Within DFT (PBEsol), the (010) facet of TaVO5 (P21/m) (3.7 Å film) is found to have an ionisation energy of 6.9 eV.
CsKTl2O2 (P-1) was studied in DFT (r2SCAN) (remark: doubtful), where its harmonic mean of the directional hole effective masses equals 1.751 m₀.
The (110) facet of Ti2CrN3 (I4/mmm) (4.2 Å film) was studied in DFT-LDA, where its net magnetization equals 0.4 μB per atom.
β-manganese pyrovanadate was studied in DFT (PBE) (remark: not the ground state; doubtful), where its calculated VBM–CBM gap equals 0.2 eV. Measurements on Mn2V2O7 (C2/m) find a band gap of 1.75 eV (beta, monoclinic thortveitite-like, powder, UV-vis diffuse reflectance).
Within DFT (PBE), the (110) facet of HfTiGe2Si2 (F222) (6.5 Å film) is found to have a density of states within about 0.2 eV of the Fermi energy of 0.484 states/eV per atom.
The (11-20) facet of GaAl3O6 (R-3) (9.8 Å film) was studied in r²SCAN+D3(BJ), where its E_vac − E_CBM equals 3.7 eV.
The (11-20) surface of Ga2AlP3 (P3m1) (7.8 Å film) was studied in WC (remark: doubtful: it includes the strain energy of another functional's geometry), where its surface energy equals 0.9 J m-2.
The (001) facet of bcc iron (Im-3m) (9.9 Å film) was studied in DFT (PBE), where its net magnetization equals 2.5 μB per atom.